Calculated properties

Within r2SCAN+SOC, CaAgBi [P63mc, No. 186] (P = 6 GPa) is found to have a volume of 24 Å³ per atom.
LuAgS2 [I41md, No. 109] (P = 3 GPa) was studied in DFT (r2SCAN), where its volume equals 20 Å³ per atom.
LaOs4As12 [Im-3, No. 204] (P = 3 GPa) was studied in PET-OMAD-S (machine-learned potential), where its volume equals 18 Å³ per atom.
Within PET-OMat-S (machine-learned potential), Na2CdMnCl6 [R3, No. 146] is found to have a volume of 24 Å³ per atom.
Mo6PtNi2 [P-3m1, No. 164] was studied in HISS, where its volume equals 14 Å³ per atom.
Ru3RhPt2 [P3m1, No. 156] was studied in HISS, where its volume equals 14 Å³ per atom.
Within DFT (r2SCAN), MgAu2Ga [P63/mmc] (+1.5% biaxial strain in the (11-20) plane) is found to have a volume of 18 Å³ per atom. In experiments on unstrained MgAu2Ga (P63/mmc), the volume is 17.91 Å³/atom (297 K, diffraction).
CoNiFeCu [Pmm2, No. 25] (biaxial ε∥ = +3%, (001) plane) was studied in EAM (force field), where its volume equals 12 Å³ per atom.
Ti3VMoN5 [R3m, No. 160] was studied in DFT (r2SCAN), where its volume equals 9 Å³ per atom.
Hf8NiAu3 [P4/mmm] was studied in DFT (r2SCAN), where its volume equals 20 Å³ per atom.
Within DFT (r2SCAN), TiV2Ga3 [Cmmm, No. 65] is found to have a volume of 14 Å³ per atom.
WRh2 [I4/mmm, No. 139] was studied in TM, where its volume equals 14 Å³ per atom.